{"compound": "Nb₂Co", "space_group": "I4/mcm", "system": "(312) surface, non-spin-polarized", "method": "DFT-r2SCAN", "workfunction [eV]": 4.19}
{"compound": "GdNiAl₂", "space_group": "Cmcm", "method": "DFT-r2SCAN", "enthalpy of formation [eV per atom]": -0.64}
{"compound": "CaSnI4", "space_group": "C2/m", "system": "(100) surface", "method": "DFT-r2SCAN", "E_vac − E_VBM [eV]": 6.11}
{"compound": "Ni₃Sb₄O₆F₆", "space_group": "I4̄3m", "method": "r2SCAN+U", "average volume per atom [Å^3/atom]": 14.0, "experimental value": "volume 13.87 Å³/atom (293 K, diffraction)"}
{"compound": "Sr₂CaGe₂N₂", "space_group": "P2₁/m", "method": "isotropic Eliashberg theory in r2SCAN", "superconducting Tc within the isotropic approximation to Eliashberg theory [K]": 0.0}
{"compound": "SrAg₂Sn₂", "space_group": "I4/mmm", "method": "r2SCAN+rVV10", "average volume per atom [Å^3/atom]": 25.2, "experimental value": "volume 25.58 Å³/atom (diffraction)"}
{"compound": "Ti₄Zn₂O", "space_group": "Fd3̄m", "method": "DFT-r2SCAN", "width of the photon-energy range with indefinite permittivity [eV]": 0.00, "C*": 2, "lightness L*": 78, "CIELAB red–green component": -1, "yellowness (b*)": -1, "minimum ħω_p over polarizations [eV]": 1.38}
{"compound": "CuCdVO4", "space_group": "Cmcm", "system": "(010) surface", "method": "r2SCAN+U", "surface energy per unit area [J/m²]": 0.51}
{"compound": "Mn2Ga3", "space_group": "P-3m1", "method": "DFT-r2SCAN", "remark": "the magnetic order is undecided", "magnetic moment per atom [μ_B/atom]": 1.32}
{"compound": "ScNbNi₂Sn₂", "space_group": "R3m", "method": "DFT-HSE06", "electron Fermi-surface complexity factor calculated with the HSE06 hybrid functional": 6.2, "HSE06 electron effective mass along the lightest direction [m_0]": 0.59, "me* (HSE06, heaviest direction) [m_0]": 0.59, "minimum vertical separation between the two lowest conduction bands near the CBM (HSE06) [eV]": 0.97, "assured Nv*K* for electrons (HSE06)": 6.2, "assured HSE06 electron DOS effective mass [m_0]": 1.99}
{"compound": "Ho₃Pt₄Al₇", "space_group": "C2/m", "method": "DFT-r2SCAN", "density [g/cm3]": 9.65, "formation energy ΔEcp relative to the most competing phases [meV per atom]": 30, "density of states at the Fermi energy [per eV per atom]": 0.43}
{"compound": "Pd₅Cd₂In", "space_group": "I4/mmm", "system": "(116) surface", "method": "r2SCAN+rVV10", "workfunction [eV]": 4.40}